Simulation summary

compound, symmetry, system, theory, remark, result, expt.
HgFeI4, I222, -, r2SCAN+U+rVV10, -, formation energy from the elements -0.36 eV/atom, -
Li2CoCl4, Cmmm, -, "r2SCAN+U fit to orders, Monte Carlo", -, T_N from exchange constants fitted to spin-configuration energies 10 K, "Néel temperature 6.8 K (by magnetic susceptibility, on a powder)"
Li2Co3O6, C2/m, -, DFT-r2SCAN, the magnetic order is undecided, total magnetic moment per atom 0.00 Bohr magnetons per atom, -
CuAlGeS4, I-4, -, DFT-HSE06, -, theoretical E_gap 2.97 eV, -
LuNbN2, P63/mmc, no spin, DFT-r2SCAN, -, formation energy from the elements -1.74 eV/atom, -
Hf2PoBr6, C2/m, -, r2SCAN+rVV10, -, average volume per atom 32.3 Å³ per atom, -
CoIr2Pd2, P-3m1, -, DFT-r2SCAN, -, maximum atomic magnetic moment μ_max 2.20 μB; saturation magnetisation μ_0M_s 0.50 T; absolute value of the spin polarization at E_F 25 %; ferromagnetic stabilization energy relative to the lowest competing magnetic order 5.5 meV per magnetic atom, -
Ag3AsSe3, R3c, -, DFT-HSE06, -, theoretical E_gap 1.47 eV, -
Ni3GeTe2, P6_3/mmc, -, DFT-r2SCAN, -, formation energy from the elements -0.25 eV/atom, -
Rb4Tl4ZnTe5, I-4, -, r2SCAN+rVV10, -, ρ 5.23 g/cm³; energy above the lowest-energy combination of other phases 104 meV/atom; atomization energy per atom 2.60 eV/atom, -
FeVO(PO4), P-1, -, r2SCAN+U, -, formation energy from the elements -2.31 eV/atom, -
CsTaI6, R-3, -, DFT-HSE06, -, theoretical direct band gap 1.81 eV; theoretical E_g^SOC 1.25 eV, -
CsK4Br5, Immm, -, r2SCAN+rVV10, -, total magnetic moment per atom 0.00 Bohr magnetons per atom, -
VCrRh6, P4/mmm, "double counting: fixed, kelvin: 600", PBEsol+DMFT at 600 K with a fixed double counting, -, "percentage of magnetic-ion-derived states at the poorer edge of the DMFT gap E_g, reported as 0 if E_g is zero or set by a wide band 0.0 %", -
Li2Pt3S4, P2_1/c, -, r2SCAN+rVV10, -, ρ 8.40 g/cm³; energy above the lowest-energy combination of other phases 33 meV/atom; atomization energy per atom 4.58 eV/atom, -
Sr2Pb, Fm-3m, -, r2SCAN+rVV10, -, average volume per atom 42.9 Å³ per atom, Sr2Pb (Pnma): volume 38.47 Å³/atom (diffraction)
NaAg2TaTe4, I-42m, -, r2SCAN+rVV10, -, ρ 6.38 g/cm³; energy above the lowest-energy combination of other phases 30 meV/atom; atomization energy per atom 3.62 eV/atom, -
Hf2ReCu, Fm-3m, -, DFT-r2SCAN, -, total magnetic moment per atom 0.00 Bohr magnetons per atom, -
CsCaGeSe3, P-31m, -, DFT-PBE, -, total magnetic moment per atom 0.00 Bohr magnetons per atom, -
LiLuO2, P2_1/m, -, DFT-HSE06, -, theoretical direct band gap 5.59 eV; ρ 6.95 g/cm³, -
K2LiYBi2, Pmc2_1, -, DFT-HSE06, -, theoretical E_gap 1.84 eV, -
Rb3Na2Os2O11, P1, -, DFT-r2SCAN, -, ρ 4.58 g/cm³; atomization energy per atom 4.30 eV/atom, -
tetragonal TmAgTe2, -, -, r2SCAN+rVV10, -, formation energy from the elements -1.04 eV/atom, -
KAc2CuSe4, Cmcm, -, r2SCAN+rVV10, -, ρ 5.91 g/cm³; atomization energy per atom 4.73 eV/atom, -
Gd2MnCl, P3m1, -, DFT-PBE, -, total magnetic moment per atom 1.93 Bohr magnetons per atom, -
Sc3SbS6, R3, -, r2SCAN+rVV10, -, ρ 3.40 g/cm³; energy above the lowest-energy combination of other phases 61 meV/atom; atomization energy per atom 5.07 eV/atom, -
LiScS2, R-3m, -, DFT-r2SCAN, -, average volume per atom 17.9 Å³ per atom, -
NaInTe2, I4/mcm, -, r2SCANh, -, average volume per atom 31.7 Å³ per atom, volume 31.53 Å³/atom (diffraction)
HgMnF6, R-3, -, r2SCAN+U, -, ρ 5.78 g/cm³; energy above the lowest-energy combination of other phases -85 meV/atom, -
TiV2O7, C2, -, DFT-r2SCAN, -, average volume per atom 18.6 Å³ per atom, -
La3ScSb2As3, P63/mcm, -, DFT-r2SCAN, -, total magnetic moment per atom 0.00 Bohr magnetons per atom, -
Cs2Pd3Pb4, R-3m, -, DFT-r2SCAN, -, total magnetic moment per atom 0.00 Bohr magnetons per atom, -